Computed values

With r2SCAN, we obtain for Ba2TaO4 in I4/mmm an incompressibility of 124 GPa.
Calculations on tetragonal BiCuOSe in P4/nmm with HSE06 yield a calculated smallest direct band-gap energy Eg,dir of 1.33 eV.
Calculations on tetragonal AcNiGe2Si in I4mm with r2SCAN yield an electrical resistivity at 300 K of 13 μΩ·cm.
With HSE06, we obtain for rhombohedral Sr3SnS4 in R3m a calculated VBM–CBM gap of 1.6 eV.
With G0W0@r²SCAN (with r²SCAN's spin-orbit coupling added), we obtain for Mg2GeS4 in Pnma a calculated direct QP gap (G₀W₀+SOC) of 4.34 eV and a smallest vertical gap minus band gap by single-shot GW including spin-orbit effects of 0.13 eV.
With r2SCAN, we obtain for orthorhombic AlS in Imm2 a ρ_calc of 2.09 g/cc, an E_compound − E_competing phases of 74 meV per atom and an E_coh of 4.24 eV/atom.
With r2SCAN, we obtain for tetragonal CdIn2SiP4 in I-42m an atomic volume of 23 Å3/atom.
With r2SCAN, we obtain for the (501) surface of TaMo8Fe in P4/m a vacuum work function of 4.0 eV.
Calculations on Mo6OsGe in Pm-3 with r2SCAN yield a ρ_calc of 11.43 g/cc, an E_coh of 5.77 eV/atom and a N(EF) of 0.974 per eV per atom.
Calculations on MgSiF6 in R-3 with r2SCAN yield a formation energy from the elements of -3.6 eV/atom.
Calculations on cubic WCoSn in F-43m with r2SCAN yield a formation energy from the elements of 0.4 eV/atom.
With r²SCAN+U, with HSE06's ε∞, we obtain for calcite-type FeBO3 in R-3c a static dielectric constant ε0 of 14.
Calculations on a (11-20) slab of rhombohedral NaTa3Ir3CuSnGeSb2 in R3m with r2SCAN yield a vacuum work function of 4.2 eV.
With r²SCAN, quasi-harmonic to first order, we obtain for rhombohedral Ca3SiO5 in R3m a r²SCAN orientation-averaged coefficient of linear thermal expansion at 300 K of 9.3 ×10⁻⁶ K⁻¹, a r²SCAN mean coefficient of linear thermal expansion (CLTE) between 300 and 1000 K of 10.7 ×10⁻⁶ K⁻¹, a Grüneisen γ (300 K, r²SCAN) of 1.28 and an isochoric temperature derivative of pressure at 300 K from r2SCAN of 2.91 MPa/K.
With perturbation theory (r²SCAN), we obtain for trigonal CaCdZnSb2 in P3m1 (temperature: 300, bands: hse06, carriers: electrons, doping: 19) an AMSET input high-frequency relative permittivity of 14.2.
With phonons alone in PBEsol, with the spins held in order, at 300 K, we obtain for L10 FePd in P4/mmm an electron-phonon resistivity ρe-ph at T = 300 K of 2.29 μΩ·cm and an electron mean free path due to electron-phonon scattering at 300 K of 71.3 nm.
Calculations on cubic Dy2V2O7 in Fd-3m with r²SCAN+U yield a formation energy from the elements of -3.2 eV/atom.
Calculations on tetragonal Hf3CoRh2Bi3 in I-4m2 with Meep, on r²SCAN with the gap of HSE06 yield a WGP ER (λ = 365 nm) of 53.4 dB and a wire grid polarizer transmission (365 nm) of 57 %.
Calculations on sinoite (Si2ON2) with r2SCAN yield an atomic volume of 12 Å3/atom. When it is measured, the volume is 11.70 Å³/atom (diffraction).
Calculations on NaSbTeO6 in P312 with HSE06 yield a calculated smallest direct band-gap energy Eg,dir of 4.78 eV.
Calculations on trigonal Y3C12As2 in P-3m1 with rev-vdW-DF2 yield a sliding barrier ΔE_slide of 2.22 meV/Å² and an interlayer slip barrier (harder-to-shear interface if there are two) of 2.22 meV/Å².
Calculations on tetragonal V4W5O25 in I-4 with r²SCAN+U yield an atomic volume of 12 Å3/atom.
With HSE06, we obtain for hexagonal Cs3Nb3MoTe8 in P63/mmc a calculated VBM–CBM gap of 0.9 eV.
Calculations on hexagonal SrMg3Cd2 in P6/mmm (compare: mixture) with LDA yield a calculated LDA band gap of 0.00 eV.
With HSE06, we obtain for monoclinic BaIn4Se7 in Pc a calculated smallest direct band-gap energy Eg,dir of 2.09 eV.
With r2SCAN, we obtain for hexagonal Ta3Si2N6 in P63/mmc a formation energy from the elements of -1.2 eV/atom.
Calculations on orthorhombic PdCuAl3 in Cmcm with r2SCAN yield a modulus of rigidity of 68 GPa and an elastic modulus of 173 GPa.
Calculations on Ti5B4C3 in P-3m1 with r2SCAN yield an atomic volume of 9 Å3/atom.
With Boltzmann equation in r²SCAN, we obtain for hexagonal BaAl2O4 in P63 (temperature: 600) a mean relative phonon linewidth at 600 K (BTE, r2SCAN) of 12.60 %.
With r2SCAN, we obtain for rhombohedral AlTi4Si2N8 in R3m a minimum plasma energy ħω_p over all directions of 0.06 eV, a plasma frequency maximized over polarization directions of 4.46 eV, an a-axis plasma energy ħω_p of 4.46 eV, a plasma frequency for light polarized along b of 4.46 eV, a ħω_p,c of 0.06 eV and an rms group velocity of electrons at the Fermi energy of 4.94 10⁵ m/s.
With Boltzmann transport at a constant relaxation time (r²SCAN's bands fitted to HSE06's, with spin-orbit coupling), we obtain for hR24-WB3 in R-3m (temperature: 600, bands: hse06) an undoped Seebeck coefficient at 600 K of -14 μV/K.
Calculations on BaPbW2O8 in I-4 with HSE06 yield a calculated VBM–CBM gap of 4.9 eV.